## Cd6Zn (space group R-3)
DFT (r2SCAN) results
volume per atom: 21.5 Å^3/atom

## monoclinic ordered AgAl$_{0.25}$Ga$_{0.75}$S$_{2}$ (space group C2)
SevenNet-l3i5 (machine-learned potential) results
volume per atom: 22.1 Å^3/atom

## triclinic C$_{18}$H$_{10}$Cl$_{2}$O$_{2}$S$_{2}$ (space group P$\bar{1}$), 1 GPa
MACE-MPA-0+D3(BJ) (machine-learned potential) results
volume per atom: 11.1 Å^3/atom
expt.: C18H10Cl2O2S2 (P-1) at ambient pressure: volume = 11.20 Å³/atom (130 K, diffraction)

## cubic perovskite RbCdF$_{3}$
MS-B86bl results
volume per atom: 18.5 Å^3/atom